Calculated properties

Crystal & Symmetry & System & Theory & Remark & Result & experiment \\
\hline
Hf$_{2}$RhNiCu$_{2}$Al$_{2}$ & #115 & - & r2SCAN & - & average volume per atom 14.7 Å3/atom & - \\
Zr2GeSiO8 & I-4 & - & DD-RSH-CAM & - & calculated band-gap energy 7.36 eV & - \\
Pt$_{3}$Cu & #194 & - & PET-MAD-S 1.6 (machine-learned potential) & - & formation energy from the elements -0.08 eV/atom & - \\
VTaC$_{2}$ & #166 & using the HfTaC$_{2}$ cell parameters & r2SCAN & - & ab-plane ρ × λ 9.132 10⁻¹⁶ Ω m²; ρ$_{0λ}$ along c 15.49 10⁻¹⁶ Ω m² & - \\
MgHfNi$_{2}$ & #225 & - & PBEsol & - & c$_{44}$ 72.64 GPa; Voigt-Reuss-Hill Poisson ratio ν$_{VRH}$ 0.316; polycrystalline longitudinal sound velocity 4.841 km s⁻¹; speed of sound (shear waves, polycrystal) 2.510 km s⁻¹; elastic Debye temperature θ$_{D}$ 343.3 K & - \\
Ba3HfZrTiO9 & P3m1 & +2% biaxial strain in the (0001) plane, other dimensions held & M06-SX & - & calculated smallest valence-to-conduction band gap at the same k-point 4.688 eV & - \\
LaPtSb & #216 & - & LDA & - & average volume per atom 25.2 Å3/atom & - \\
WGeSi & C2/m & - & r2SCAN & doubtful & free-carrier plasma energy averaged over all directions 2.670 eV & - \\
KTlTeSe$_{4}$ & #8 & (001) biaxial strain, ε = +2.4% & r2SCAN & - & minimum optical phonon frequency ω$_{min}$ at the Γ point (imaginary modes negative) 28.56 1/cm & - \\
BaBiAsO$_{6}$ & #149 & - & r²SCAN+D3(BJ) & doubtful & harmonic mean of the directional hole effective masses 5.592 m_e & - \\
Zn$_{3}$S$_{2}$Te & #119 & (001) biaxial strain, ε = +2.4% & LDA & - & strain energy E$_{s}$ 6.403 meV atom⁻¹; average in-plane stress (tensile positive) 2.036 GPa & - \\
In3AlN2As2 & R3m & - & HSE06 & - & average volume per atom 20.1 Å3/atom & - \\
Ti3HfC3N & Amm2 & - & PBEsol & - & density of states within about 0.2 eV of the Fermi energy 0.231 states/eV per atom; G$_{VRH}$ 202.9 GPa; Young's modulus E in the Hill approximation 485.7 GPa; Voigt-Reuss-Hill Poisson ratio ν$_{VRH}$ 0.197; polycrystalline longitudinal sound velocity 8.490 km s⁻¹; speed of sound (shear waves, polycrystal) 5.216 km s⁻¹ & - \\
Mg$_{2}$Ta$_{2}$Ti & #139 & - & PBEsol & - & average volume per atom 18.5 Å3/atom & - \\
CoPdNi4 & Cmmm & +2.25% biaxial strain in the (001) plane, other dimensions held & PBEsol & - & density of states within about 0.2 eV of the Fermi energy 1.453 states/eV per atom; electron spin polarization in an energy window around E$_{F}$ -79.54 %; highest spin moment of any atom 1.906 μB; strain energy E$_{s}$ 16.12 meV atom⁻¹; average in-plane stress (tensile positive) 9.613 GPa & - \\
Sr$_{2}$HfAlO$_{6}$ & #225 & - & SCAN & - & average volume per atom 12.2 Å3/atom & - \\
TaAu2 & I4/mmm & on the lattice of HfAu2 & r2SCAN & - & ab-plane ρ × λ 11.04 10⁻¹⁶ Ω m²; ρ$_{0λ}$ along c 11.82 10⁻¹⁶ Ω m² & - \\
K$_{2}$ZnSiTe$_{4}$ & #121 & - & N12 & - & average volume per atom 31.5 Å3/atom & - \\
Cu2HgSnS2Te2 & Fmm2 & - & HSE06 & - & formation energy from the elements -0.30 eV/atom & - \\
AlAs4Ga4InP2 & C222 & - & PBEsol & - & average volume per atom 22.6 Å3/atom & - \\
Mg$_{2}$SnO$_{4}$ (magnesium orthostannate) & #55 & - & PBEsol & - & calculated smallest valence-to-conduction band gap at the same k-point 2.893 eV & - \\
Mg$_{6}$Pd$_{2}$Cu & #164 & - & r²SCAN+SOC & - & average volume per atom 17.4 Å3/atom & - \\
Ga$_{6}$NP$_{5}$ & #25 & - & LDA & doubtful: the gap is so narrow that the bands may be crossed or inverted & calculated band-gap energy 0.12 eV & - \\
HgCN$_{2}$ (mercury(II) cyanamide) & #166 & - & HSE06 & - & average volume per atom 14.2 Å3/atom & HgCN2 (P21/c): volume = 15.25 Å³/atom (diffraction) \\